Simulation summary

| crystal | space group | system | lab value | theory | remark | result |
|---|---|---|---|---|---|---|
| SnMgO2 (tin magnesium oxide) | P4mm, #99 | - | - | HSE06@PBE | - | computed smallest direct gap 2.783 eV |
| 4H-Au | P63/mmc, #194 | - | - | DFT (PBEsol) | - | density of states within about 0.2 eV of the Fermi level 0.295 states/eV per atom |
| LaCrGe3 (lanthanum chromium germanide) | P63/mmc, #194 | - | ordered moment 1.22 μB (hexagonal BaNiO3-type, for Cr, neutron diffraction) | vdW-DF-cx | - | density of states within about 0.2 eV of the Fermi level 0.389 states/eV per atom; spin polarisation near the Fermi level -37.56 %; largest spin moment on one atom 1.535 μB |
| SrTiN2 | P4/nmm | at 5 GPa | SrTiN2 (P4/nmm) at ambient pressure: a = 3.88, c = 7.699 Å (powder X-ray diffraction) | DFT (PBEsol) | - | lattice constant a 3.821 Å; lattice constant c 7.529 Å; density 4.940 g/cm³; mean distance to the nearest neighbour 2.043 Å; shortest distance from N to its first shell of neighbours 1.814 Å; longest distance from N to its first shell of neighbours 2.018 Å |
| ZnIn6GeN8 | P3m1 | - | - | GFN1-xTB (tight binding) | - | elastic constant C44 22.59 GPa |
| SiGe | P3m1, #156 | (0001)-plane biaxial strain: +0.8% | - | DFT (PBEsol) | - | lowest optical phonon at the zone centre (negative if imaginary) 53.54 cm⁻¹ |
| Ga5As2Sb3 | R3m, #160 | - | - | DFT (PBE) | - | lattice constant a 4.272 Å; lattice constant c 52.19 Å; density 5.216 g/cm³; mean distance to the nearest neighbour 2.578 Å; shortest distance from As to its first shell of neighbours 2.484 Å; longest distance from As to its first shell of neighbours 2.577 Å |
| TiSnS4 | Pc | +2.4% biaxial strain in the (001) plane, other dimensions held | - | DFT (PBEsol) | - | mean distance to the nearest neighbour 2.454 Å; shortest distance from Ti to its first shell of neighbours 2.375 Å |
| W2MoN3 (tungsten molybdenum nitride) | Amm2, #38 | (010) biaxial strain, ε_∥ = +3%, ε_⊥ = 0 | - | DFT (PBE) | - | mean distance to the nearest neighbour 2.228 Å; shortest distance from N to its first shell of neighbours 2.216 Å; longest distance from N to its first shell of neighbours 2.327 Å |
| BaPO3 | P21/c, #14 | +1.5% strain applied along the [100] axis | - | HSE06@PBE | - | computed band gap 6.60 eV |
| Hf2ZrS6 (hafnium zirconium sulfide) | - | 2D sheet, -1% in-plane biaxial strain | - | DFT (PBEsol) | doubtful | electron effective mass 0.40 electron masses |
| MnGeO3 | R3c, #161 | - | MnGeO3 (orthopyroxene (enstatite type), Pbca): density 4.777 g/cm³ (X-ray lattice constants) | DFT (PBE) | - | lattice constant a 5.189 Å; lattice constant c 13.32 Å; density 5.630 g/cm³; mean distance to the nearest neighbour 1.939 Å |
| high quartz (SiO2) | - | - | - | PET-MAD-S 1.6 (machine-learned potential) | - | energy relative to the P6322 structure -0.50 meV/atom |
| TiN (titanium nitride) | - | (001)-plane biaxial strain: -0.75% | - | PET-OMAD-S (machine-learned potential) | without LO-TO splitting | highest zone-center phonon 552 cm⁻¹ |
| Cs2NaAuCl6 | I4/mmm | - | - | PBE+D3(BJ) | - | formation energy -1.44 eV per atom |
| Al6N5P | Cm, #8 | - | - | DFT (r2SCAN) | - | electron effective mass 0.28 electron masses |
| CuP2SbSe6 | C2, #5 | - | - | MACE-MPA-0+D3(BJ) (machine-learned potential) | - | formation energy -0.13 eV per atom |
| Pb2ZrTiO6 (lead zirconium titanium oxide) | Pmm2, #25 | (010)-plane biaxial strain: +1.5% | - | LDA+U | - | volume 13.4 Å³ per atom |
| Cs2ScAgCl6 (cesium scandium silver chloride) | P4/mmm, #123 | ordered P4/mmm structure with 33% unlike-atom pairs | - | hybrid DFT (HSE06) | doubtful: the step to a band edge, which was taken from another method's bands, may not hold here | computed band gap 0.00 eV |
| Zn3InGaO6 (zinc indium gallium oxide) | R3m, #160 | P = 6 GPa | - | DFT (PBEsol) | - | change in volume -3.411 % |
| Na4RuIrO6 (sodium ruthenium iridium oxide) | C2, #5 | +1.5% strain applied along the [100] axis | - | DFT (PBEsol) | - | magnetic moment 0.25 μB per atom |
| ReBiO4 (rhenium bismuth oxide) | Cmcm, #63 | - | volume 13.20 Å³/atom (diffraction) | PET-MAD-S 1.6 (machine-learned potential) | - | volume 13.2 Å³ per atom |
| AuIn2Sn2 intermetallic | Aea2, #41 | (001) biaxial strain, ε_∥ = +4.5%, ε_⊥ = 0 | - | DFT (r2SCAN) | doubtful | density of states within about 0.2 eV of the Fermi level 0.457 states/eV per atom |
| IrSi2 (iridium silicide) | Fm-3m, #225 | -1.2% strain applied along the [001] axis | - | DFT (PBEsol) | - | density of states within about 0.2 eV of the Fermi level 0.342 states/eV per atom; mean Fermi velocity 8.141 10⁵ m/s; energy relative to the unstrained cell 0.016 meV/atom; uniaxial stress, positive in tension -0.258 GPa |